Calculations on Mn2AsP (Pmc21) (3 + 3 superlattice) with DFT-PBEsol yield a ΔHf of -0.53 eV per atom. With HSE06@PBE, we obtain for BaSrZrSnO₆ (P4mm, #99) (1 + 1 superlattice) a computed energy band gap of 4.21 eV. With DFT-PBE, we obtain for HfZrCoP (P1̄, #2) (2 + 2 superlattice) a D_calc of 9.085 g/cc, an avg. NN distance rNN of 2.473 Å, a unit-cell parameter a of 5.220 Å, a b of 7.236 Å, a c lattice constant of 7.406 Å and a mean Zr–neighbor distance (7 nearest neighbors) of 2.741 Å. With DFT-PBE, we obtain for PdPtBiSn (P3m1) (3 + 3 superlattice) a volume per atom of 22.1 Å³/atom. Calculations on TiMoC (P3m1) with DFT-PBEsol yield a unit-cell parameter a of 2.988 Å, a c lattice constant of 4.775 Å, a D_calc of 7.011 g/cc, an avg. NN distance rNN of 2.102 Å and a mean Mo–neighbor distance (3 nearest neighbors) of 2.108 Å. With r²SCAN+rVV10, we obtain for a sheet of GeBi2SeTe3 (two layers, parallel, Se over Te) (remark: doubtful: it includes the strain energy of another functional's geometry) a binding energy per unit area between the two layers of 0.147 J m⁻². Calculations on NbWRe₂P₄ (Pmm2, #25) (1 + 1 superlattice) with revPBE yield a volume per atom of 14.9 Å³/atom. Calculations on PtAg₄ (R3̄m, #166) with DFT-PBE yield a volume per atom of 17.1 Å³/atom. Calculations on WMoSe₂S₂ (P6̄m2, #187) (4 + 4 superlattice) with PBE+D3(BJ) yield a D_calc of 7.505 g/cc, an avg. NN distance rNN of 2.458 Å, a unit-cell parameter a of 3.212 Å, a c lattice constant of 24.86 Å, a mean Se–neighbor distance (3 nearest neighbors) of 2.522 Å and a mean S–neighbor distance (3 nearest neighbors) of 2.413 Å. With DFT-PBE, we obtain for BaAgBi (P63/mmc) a unit-cell parameter a of 5.017 Å, a c lattice constant of 9.433 Å, a D_calc of 7.336 g/cc, an avg. NN distance rNN of 3.176 Å and a mean Ag–neighbor distance (3 nearest neighbors) of 2.896 Å. Measurements on it find a = 4.942, c = 9.125 Å (293 K, diffraction). Calculations on In₃GaTe₂S₂ (P3m1, #156) with MACE-MPA-0+D3(BJ) (machine-learned potential) yield a volume per atom of 29.6 Å³/atom. Calculations on a 2D form of NiBr₂ with DFT-PBE (remark: doubtful: it includes the strain energy of another functional's geometry) yield a ΔHf of -0.48 eV per atom.